Calculated properties

HSE06 run on tetragonal Cu2CaGeTe4 (I-42m), (100) biaxial strain, ε = -2.4% finished: theoretical lowest direct band-gap energy E_dir = 1.704 eV, E_strain = 4.051 meV per atom, mean in-plane stress σ∥ (positive = tensile) = -0.886 GPa
HSE06 run on Sr2ScNbO6 (Fm-3m), on the lattice of Ba2ScNbO6 finished: theoretical lowest direct band-gap energy E_dir = 4.220 eV
r2SCANh run on RbK2Br3 (P-3m1), on the lattice of RbK2I3 finished: theoretical lowest direct band-gap energy E_dir = 5.067 eV
GLLB-SC run on MoN2 (P63/mmc), +2.4% uniaxial strain along [1-100], other dimensions held finished: theoretical lowest direct band-gap energy E_dir = 1.559 eV
r2SCAN run on tetragonal CSi11 (P-4m2) (remark: doubtful: the gap is so narrow that the bands may be crossed or inverted) finished: theoretical lowest direct band-gap energy E_dir = 0.019 eV
PBEsol run on rhombohedral InAlP2 (R3m) finished: theoretical lowest direct band-gap energy E_dir = 1.402 eV [observed: Al0.5In0.5P (alloy, F-43m): smallest direct gap 2.61 eV (film, 6e+17 carriers per cm³, p-type cladding layer in laser structure, photoreflectance)]
HSE06 run on high-temperature Ru2Ge3, at p = 12 GPa finished: theoretical lowest direct band-gap energy E_dir = 0.715 eV [observed: Ru2Ge3 (tetragonal (high-temperature), P-4c2) at ambient pressure: band gap 0.34 eV (high-temperature phase, from resistivity, resistivity vs temperature)]
HSE06 run on Al3NP2 (P3m1), at 20 GPa finished: theoretical lowest direct band-gap energy E_dir = 0.957 eV
CAM-B3LYP run on CaF2 (Fm-3m), +1.5% uniaxial strain along [110] finished: theoretical lowest direct band-gap energy E_dir = 12.83 eV [observed: unstrained CaF2 (fluorite, Fm-3m): smallest direct gap 11.7 eV (single crystal, Γ15-Γ1 interband transition, above exciton peak, reflection spectra)]
DD-RSH-CAM run on tetragonal SrNbNO2 (P4mm), in the BaNbNO2 lattice finished: theoretical lowest direct band-gap energy E_dir = 4.201 eV [observed: unstrained SrNbNO2 (alloy, I4/mcm): band gap 1.9 eV (optical absorption edge)]
GW (G₀W₀@PBEsol) run on rhombohedral Cs3Rb2LiSb2 (R-3m) finished: theoretical lowest direct band-gap energy E_dir = 1.786 eV
r2SCANh run on Al5PAs2Sb2 (Imm2) finished: theoretical lowest direct band-gap energy E_dir = 1.779 eV
r2SCAN run on MgCdSe2 (P-4m2) finished: theoretical lowest direct band-gap energy E_dir = 2.041 eV
DD-RSH-CAM run on monoclinic BaCaAg4S4 (C2/m) finished: theoretical lowest direct band-gap energy E_dir = 2.127 eV
mBEEF run on tetragonal K2BaTa2O7 (I4/mmm) finished: theoretical lowest direct band-gap energy E_dir = 2.781 eV
PBE0-1/3 run on Mg2CdZnO4 (I-42m), +2.4% biaxial strain in the (001) plane finished: theoretical lowest direct band-gap energy E_dir = 4.451 eV